DFT results

Compound & Symmetry & observed & Functional & Static dielectric constant κ \\
\hline
Ca4GdO(BO3)3 & Cm & static permittivity 9.4 (along a, capacitance at 100 kHz) & revPBE & 12.8 \\
BiMg2VO6 (bismuth magnesium vanadium oxide) & Pnma, no. 62 & - & r²SCANh & 11.8 \\